DFT results

Crystal & Space group & System & Theory & Remark & Result & experiment \\
\hline
(11-20) Co4PtNi surface & No. 191 & 8.0 Å slab & GGA-PBEsol & - & near-Fermi-level density of states (DOS, window half-width ≈ 0.2 eV) 1.111 states/eV per atom; DOS spin polarization near EF -68.63 %; highest spin magnetic moment among all atomic sites 1.887 Bohr magnetons & - \\
VPt7Ge2 & I4/mmm & Ti substituting for V, 1 in 5 & r²SCAN & - & near-Fermi-level density of states (DOS, window half-width ≈ 0.4 eV) 0.480 states/eV per atom; DOS spin polarization near EF 26.32 %; M_tot per cell 6.419 Bohr magnetons; highest spin magnetic moment among all atomic sites 1.676 Bohr magnetons & - \\
NiAs-type AlP & P63/mmc & Sn substituting for Al, 1 in 36 & r²SCAN & - & near-Fermi-level density of states (DOS, window half-width ≈ 0.4 eV) 0.151 states/eV per atom & - \\
ordered Al0.75In0.25O & No. 38 & - & GGA-PBEsol & - & low-frequency dielectric constant 9.5 & - \\
Na2LiScCl6 & No. 146 & neutral Cl monovacancy (site 1 of 2), cell size N_atoms = 40 & GGA-PBEsol & - & M_tot per cell 1 Bohr magnetons; highest spin magnetic moment among all atomic sites 0.265 Bohr magnetons & - \\
rhombohedral perovskite LAO & - & La-site Ti, 1/8 substitution & MS0 & - & M_tot per cell 0.999 Bohr magnetons; highest spin magnetic moment among all atomic sites 0.931 Bohr magnetons & - \\
(100) Sc5Co2In4 surface & No. 55 & 3.7 Å slab & r²SCAN & - & near-Fermi-level density of states (DOS, window half-width ≈ 0.2 eV) 0.782 states/eV per atom; DOS spin polarization near EF 33.12 %; highest spin magnetic moment among all atomic sites 0.883 Bohr magnetons & - \\
Pb2CdS3 & No. 44 & - & GGA-PBEsol & without LO-TO splitting & highest phonon wavenumber at q = 0 (without LO–TO splitting) 265 1/cm & - \\
(100) AuAg2SiSe4 surface & No. 121 & 5.8 Å slab & GGA-PBEsol & - & workfunction 5.68 eV & - \\
Te2As2Se & - & neutral As-on-Se antisite defect in a sheet, cell size N_atoms = 60 & r²SCAN & - & workfunction 5.05 eV & - \\
AuCu & No. 141 & - & DFT-LDA & doubtful: it includes the strain energy of another functional's geometry & formation enthalpy -0.02 eV atom⁻¹ & AuCu (P4/mmm): formation enthalpy = -18 kJ/mol (at 320 K, by liquid tin solution calorimetry) \\
ordered Ge0.2Si0.8 & No. 119 & neutral Si monovacancy (site 1 of 5), 50-atom host supercell, Si-rich regime & TPSS & doubtful: it includes the strain energy of another functional's geometry & energy of formation 3.14 eV & - \\
lithium aluminum telluride & No. 122 & - & GGA-PBEsol & - & calculated largest spacing between adjacent energy levels near the Fermi level 2.250 eV; calculated electronic gap between occupied and empty levels 2.250 eV & - \\
Mn5ZnGa4 & No. 123 & Ga-site Ge (site 1 of 2), doped with 25% germanium & GGA-PBEsol & - & near-Fermi-level density of states (DOS, window half-width ≈ 0.4 eV) 0.612 states/eV per atom; DOS spin polarization near EF -32.45 %; M_tot per cell 11.82 Bohr magnetons; highest spin magnetic moment among all atomic sites 2.533 Bohr magnetons & - \\
NbW2Mo & No. 225 & - & GGA-PBEsol & - & B0 275 GPa & - \\
(110) Y2IrIn surface & No. 123 & 12.1 Å slab & HISS & - & calculated energy band gap 0.00 eV & - \\